Experiment gives CrN (Fm-3m) a volume of 8.92 Å³/atom (diffraction). B1 chromium(III) nitride was studied in DFT (PBE) (remark: not the ground state; doubtful), where its V/N equals 8.9 Å3/atom. Zr₄Ta₃N₇ in C2/m was studied in PET-MAD-S 1.6 (machine-learned potential), where its V/N equals 11.5 Å3/atom. CdZnSeTe in Pm was studied in SevenNet-0 (machine-learned potential), where its V/N equals 29.7 Å3/atom. Within PET-OMat-S+D3(BJ) (machine-learned potential), InGaAl₂N₄ in P3m1 is found to have a V/N of 11.9 Å3/atom. Within DFT (PBEsol), Ge₂Si in I4/mmm is found to have a V/N of 18.2 Å3/atom. SnCdS2 in P4/mmm was studied in PET-OMAD-S (machine-learned potential), where its V/N equals 21.5 Å3/atom. Within PET-OMAD-S (machine-learned potential), BaPbTeSe in R3m (uniaxially strained by -0.5% along [0001]) is found to have a V/N of 34.7 Å3/atom. Sr₂ZrSnO₆ in P4/mmm was studied in MACE-MPA-0 (machine-learned potential), where its V/N equals 14.3 Å3/atom.